Computed values

Within GGA-PBE, δ′-niobium(III) nitride is found to have a bulk modulus of 304 GPa. In the lab, NbN (hexagonal epsilon-NbN, P63/mmc) shows a bulk modulus of 360 GPa (powder, synchrotron XRD in diamond-anvil cell).